Calculated properties

1. Ga<sub>2</sub>NP [#8], +1.5% uniaxial strain along [001]: WC computed E<sub>g</sub> 0.00 eV
2. AlGa<sub>2</sub>N<sub>3</sub> [#186]: HSEsol computed E<sub>g</sub> 3.81 eV [measured: AlGa2N3 (alloy, P63mc): band gap 4.09 eV (film, photoluminescence peak)]
3. HfTiO4 [P21], -1% uniaxial strain along [100]: DFT (PBE) computed E<sub>g</sub> 2.52 eV [measured: HfTiO4 (orthorhombic, Pbcn): optical gap 3.42 eV (film, annealed, indirect allowed transition, XPS Hf:Ti 0.38:0.62, optical absorption)]
4. ordered Rb<sub>0.5</sub>Li<sub>0.5</sub>TaO<sub>3</sub> [#123]: DFT (PBE) computed E<sub>g</sub> 2.04 eV
5. AlNaTe<sub>2</sub> [#140]: hybrid DFT (HSE06) computed E<sub>g</sub> 1.96 eV
6. ordered Mg<sub>0.5</sub>Zn<sub>0.5</sub>O [#166], +2.4% biaxial strain in the (0001) plane, other dimensions held: GLLB-SC computed E<sub>g</sub> 4.58 eV [measured: Mg0.5Zn0.5O (alloy): band gap 4.5 eV (film, metastable solid solution)]
7. brookite titanium(IV) oxide, +1.5% biaxial strain in the (100) plane: DFT (PBEsol) computed E<sub>g</sub> 2.38 eV [measured: unstrained TiO2 (brookite, Pbca): band gap 3.2 eV]
8. WZrS4 [P2221]: HSEsol computed E<sub>g</sub> 0.00 eV
9. Tl<sub>2</sub>SnCl<sub>6</sub> (thallium hexachlorostannate) [#225]: DFT (PBE) computed E<sub>g</sub> 2.45 eV
10. 1:2 ordered perovskite barium magnesium niobium oxide, at 10 GPa: GLLB-SC computed E<sub>g</sub> 5.30 eV
11. 2H delafossite copper indium oxide: GW (G0W0@PBEsol) computed E<sub>g</sub> 1.48 eV
12. BaO<sub>2</sub> (barium dioxide) [#62], at 3 GPa: DFT (r2SCAN) computed E<sub>g</sub> 4.12 eV